First-principles data

PBEsol predicts that CdIn2SnSb4 (Cm) (+0.75% biaxial strain in the (001) plane) has an a of 15.37 angstrom, a unit cell dimension b of 4.644 angstrom, a c lattice constant of 7.924 angstrom, a mass density of 5.659 g/cm³, a mean NN distance of 2.809 angstrom and a shortest Cd nearest-neighbour distance of 2.777 angstrom. PBEsol predicts that MnFeNi2 (Pmmm) (+2.4% biaxial strain in the (001) plane) (remark: not the ground state) has an a of 2.500 angstrom, a unit cell dimension b of 3.635 angstrom, a c lattice constant of 4.858 angstrom, a mass density of 8.582 g/cm³, a mean NN distance of 2.426 angstrom and a shortest Fe nearest-neighbour distance of 2.429 angstrom. PBEsol predicts that Hf5ZrN6 (C2/m) (-2% biaxial strain in the (001) plane) has an a of 5.403 angstrom, a unit cell dimension b of 9.363 angstrom, a c lattice constant of 5.585 angstrom, a mass density of 13.26 g/cm³, a mean NN distance of 2.214 angstrom and a shortest Zr nearest-neighbour distance of 2.266 angstrom. PBEsol gives Cu6SeS5 (P3m1) an a of 3.764 angstrom, a c lattice constant of 16.41 angstrom, a mass density of 5.119 g/cm³, a mean NN distance of 2.211 angstrom, a shortest S nearest-neighbour distance of 2.101 angstrom and a longest S bond length in the first coordination shell of 2.319 angstrom. PBE predicts that YMn6Sn6 (P6/mmm) (+1.2% uniaxial strain along [0001]) has an a of 5.443 angstrom, a c lattice constant of 9.098 angstrom, a mass density of 8.045 g/cm³, a mean NN distance of 2.774 angstrom, a shortest Mn nearest-neighbour distance of 2.721 angstrom and a longest Mn bond length in the first coordination shell of 2.827 angstrom. When unstrained YMn6Sn6 (HfFe6Ge6-type hexagonal, P6/mmm) is measured, a = 5.54, c = 9.02 Å (300 K, x-ray diffraction). PBEsol gives Sr2SnTiO6 (P4/mmm) (at 3 GPa) an a of 5.591 angstrom, a c lattice constant of 3.971 angstrom, a mass density of 5.857 g/cm³, a mean NN distance of 2.118 angstrom and a mean Sn-site bond distance (CN = 6) of 2.013 angstrom. r2SCAN gives HfSnO4 (P4/mmm) an a of 3.578 angstrom, a c lattice constant of 5.060 angstrom, a mass density of 9.260 g/cm³, a mean NN distance of 2.189 angstrom, a shortest Hf nearest-neighbour distance of 2.188 angstrom and a longest Hf bond length in the first coordination shell of 2.188 angstrom. PBEsol predicts that Fe2PtNi (Pmmm) (+0.8% biaxial strain in the (010) plane) has an a of 2.630 angstrom, a unit cell dimension b of 3.587 angstrom, a c lattice constant of 5.189 angstrom, a mass density of 12.40 g/cm³, a mean NN distance of 2.488 angstrom and a shortest Pt nearest-neighbour distance of 2.595 angstrom. r²SCAN+D3(BJ) gives SbBN2 (R3) an a of 4.784 angstrom, a c lattice constant of 28.34 angstrom, a mass density of 4.272 g/cm³ and a mean NN distance of 1.602 angstrom. PBE predicts that HfZr3O8 (P1) (+3% uniaxial strain along [001]) has an a of 5.161 angstrom, a unit cell dimension b of 5.177 angstrom, a c lattice constant of 5.526 angstrom, a mass density of 6.622 g/cm³, a mean NN distance of 2.083 angstrom and a shortest Hf nearest-neighbour distance of 2.039 angstrom. PBE predicts that Zn3S2Se (P3m1) (at 4 GPa) has an a of 3.850 angstrom, a c lattice constant of 9.442 angstrom, a mass density of 4.647 g/cm³, a mean NN distance of 2.336 angstrom and a mean Zn-site bond distance (CN = 4) of 2.360 angstrom. PBE+U predicts that Mn2NiF6 (P42/mnm) has an a of 4.881 angstrom and a c lattice constant of 9.774 angstrom. PBE gives ordered Mg0.5Zn0.5O (P3m1) (P3m1 order with 33% unlike pairs) an a of 3.298 angstrom, a c lattice constant of 15.64 angstrom, a mass density of 4.113 g/cm³ and a mean NN distance of 1.996 angstrom. PBEsol predicts that Zr2N (P4_2/mnm) has an a of 5.371 angstrom, a c lattice constant of 3.275 angstrom, a mass density of 6.905 g/cm³, a mean NN distance of 2.250 angstrom, a shortest N nearest-neighbour distance of 2.250 angstrom and a longest N bond length in the first coordination shell of 2.253 angstrom. r2SCAN gives Ba2YPaO6 (Fm-3m) an a of 8.799 angstrom, a mass density of 6.734 g/cm³, a mean NN distance of 2.362 angstrom, a shortest Y nearest-neighbour distance of 2.232 angstrom and a longest Y bond length in the first coordination shell of 2.232 angstrom. Measurements on it find a = 8.718 Å (X-ray powder camera). PBEsol predicts that a sheet of HfTaSe2Te2 (+2% uniaxial strain along a shortest lattice vector) has an a of 3.725 angstrom, a unit cell dimension b of 6.311 angstrom, a mean NN distance of 2.671 angstrom, a distance between the outermost atomic planes of 3.419 angstrom, a shortest Se nearest-neighbour distance of 2.595 angstrom and a longest Se bond length in the first coordination shell of 2.634 angstrom.